How well do first-principles methods describe C6H6MnN4S2 (P21/c)?

### Volume
| source | value | notes |
|---|---|---|
| r2SCAN+rVV10 | 13.04 Å³/atom | calculated |
| experiment | 13.77 Å³/atom | 113 K, diffraction |